Computed values

Q: What does r²SCAN give for Cs3Y(BO3)2 [#164]?
A: The distance to the next valence band is 0.24 eV.

Task: estimate the r²SCAN result for Ti6BeSb2 [P-62m].
Answer: electrons per atom (filled shells, Ti 3d) 2.9, band centre from the Fermi level (filled shells, Ti 3d) -1.28 eV, electrons per atom (filled shells, Sb 5s) 1.5, band centre from the Fermi level (filled shells, Sb 5s) -10.39 eV, electrons per atom (filled shells, Sb 5p) 3.8 and band centre from the Fermi level (filled shells, Sb 5p) -3.74 eV

Task: estimate the r2SCAN+rVV10 shifted to the HSE06 gap result for Ba3PbUS6 [R-3c].
Answer: refractive index at 589 nm (across c) 2.36 and refractive index at 589 nm (along c) 2.49

Task: estimate the r2SCAN shifted to the HSE06 gap result for NdMo2SbO9 [#15] (remark: 4f levels left out).
Answer: onset of direct absorption at 1 per μm 4.38 eV, calculated onset above band gap 0.10 eV, onset of direct absorption at 10 per μm 4.62 eV, direct absorption at 589 nm 0.00 per μm and efficiency of an ideal solar cell 0.5 μm thick by direct absorption 0.0 %

Q: What does r²SCAN give for Ni5Rh2Pt5 [C2/m]?
A: The site moments (Rh) is 1.01 μB.

Q: What does r²SCAN give for Cu2SiSe3 [#44]?
A: The states at the Fermi level per eV per atom of its element (Cu 3d) is 0.053, the states at the Fermi level per eV per atom of its element (Si 3p) is 0.035 and the states at the Fermi level per eV per atom of its element (Se 4p) is 0.048.

Task: estimate the r²SCAN result for Ag3F [#25].
Answer: field gradient Vzz (F) 4.43 ×10²¹ V/m² and field gradient's asymmetry (F) 0.92

Q: What does r²SCAN give for Ba2LaPd4Sn3 [P-4m2]?
A: The calculated band gap with spin-orbit coupling is 0.00 eV.

Q: What does r²SCAN give for SrLa3O4Se3 [#38]?
A: The density is 5.62 g/cm³.

Task: estimate the r²SCAN result for LaFe2Al2B [#123].
Answer: electrons per atom (filled shells, La 5d) 2.4, band centre from the Fermi level (filled shells, La 5d) -2.24 eV, electrons per atom (filled shells, La 4f) 0.1, band centre from the Fermi level (filled shells, La 4f) -1.76 eV, electrons per atom (filled shells, Fe 3d) 6.8 and band centre from the Fermi level (filled shells, Fe 3d) -2.39 eV

Q: What does r2SCAN shifted to the HSE06 gap give for MgGaAlO4 [#74]?
A: The refractive index at long wavelengths is 1.75, the electronic permittivity is 3.05, the refractive index at 589 nm is 1.77, the birefringence at long wavelengths is 0.010, the birefringence at 589 nm is 0.012 and the Abbe number is 58.

Q: What does r²SCAN give for Rh2Te [Pnma]?
A: The field gradient Vzz (Te) is -6.83 ×10²¹ V/m² and the field gradient's asymmetry (Te) is 0.23.

Task: estimate the r²SCAN result for BaAl4O7 [#15].
Answer: mean electron effective mass 0.44 electron masses

Task: estimate the r²SCAN result for TlMo6Se8 [R-3].
Answer: formation energy -0.60 eV per atom

Task: estimate the r²SCAN result for Na2ErPuO6 [R-3].
Answer: volume 13.5 Å³ per atom

Task: estimate the r2SCAN+U result for CuMoO4 [#13].
Answer: mean spins with what they induce (Cu) 1 μB

Q: What does HSE06 give for Cd2ZnSe3 [#44]?
A: The calculated least direct gap is 1.71 eV and the calculated band gap with spin-orbit coupling is 1.61 eV.
When Cd2ZnSe3 (alloy, P63mc) is measured, the band gap is 1.99 eV (295 K, photoluminescence).

Task: estimate the r²SCAN result for Sr2RuRh3Si4 [#115].
Answer: formation energy -0.93 eV per atom

Q: What does r²SCAN give for TaRh2Zn [#139]?
A: The nearest neighbours (Rh–Zn) is 2.67 Å and the nearest neighbours (Ta–Rh) is 2.67 Å.

Task: estimate the r²SCAN result for TlCuIO6 [P312].
Answer: nearest neighbours (I–O) 1.90 Å, nearest neighbours (Cu–O) 2.04 Å and nearest neighbours (Tl–O) 2.30 Å

Q: What does r²SCAN give for Ca2ZrRh4As3 [P-4m2]?
A: The permittivity at 633 nm (ε1) is 7.6 and the permittivity at 633 nm (ε2) is 17.

Q: What does r²SCAN give for Y5TaRu6 [#71]?
A: The field gradient Vzz (Ta) is 3.11 ×10²¹ V/m², the field gradient's asymmetry (Ta) is 0.19, the quadrupole coupling size (Ta) is 239 MHz and the highest NQR line (Ta) is 50.9 MHz.

Q: What does r²SCAN give for Zr2Ir5Sn [#55]?
A: The interband ε2 (3 eV) is 27 and the interband ε2 (5 eV) is 12.

Q: What does r²SCAN give for Ca8RhAu2 [C2/m]?
A: The colour CIELAB (L*) is 81, the colour CIELAB (a*) is -3, the colour CIELAB (b*) is 5 and the colour CIELAB (C*) is 6.

Q: What does r2SCAN shifted to the HSE06 gap give for RbPbVO4 [#11]?
A: The refractive index at 589 nm (at 31° from c) is 1.90, the refractive index at 589 nm (along b) is 1.94 and the refractive index at 589 nm (at 12° from a) is 1.99.

Task: estimate the r2SCAN+U result for SnW3(PO4)6 [#1].
Answer: field gradient Vzz (Sn) 1.50 ×10²¹ V/m² and field gradient's asymmetry (Sn) 0.11

Q: What does r²SCAN give for Ca6CuGa5 [Cmmm]?
A: The mean Bader basin volume (Ca) is 14.8 Å³, the mean Bader basin volume (Cu) is 29.9 Å³ and the mean Bader basin volume (Ga) is 33.7 Å³.

Q: What does r2SCAN + spin-orbit coupling give for C15H20N2O [#9]?
A: The valence spin splitting is 0.00 meV and the conduction spin splitting is 0.00 meV.

Q: What does r2SCAN+rVV10 give for C2H7GdO8S [P-1]?
A: The volume is 9.1 Å³ per atom.
When C2H7GdO8S (P-1) is measured, the volume is 9.39 Å³/atom (293 K, diffraction).

Task: estimate the r²SCAN result for LaAg4Al8 [#139].
Answer: permittivity at 633 nm (ε1) -8.5 and permittivity at 633 nm (ε2) 32

Task: estimate the HSE06 result for C16H18ClNO2 [#4].
Answer: calculated band gap 5.25 eV

Task: estimate the r2SCAN+U result for Ba3Co2RuO9 [#8].
Answer: elastic constant (C11) 202 GPa, elastic constant (C12) 71.9 GPa, elastic constant (C13) 58.7 GPa, elastic constant (C22) 199 GPa, elastic constant (C23) 58.1 GPa and elastic constant (C33) 250 GPa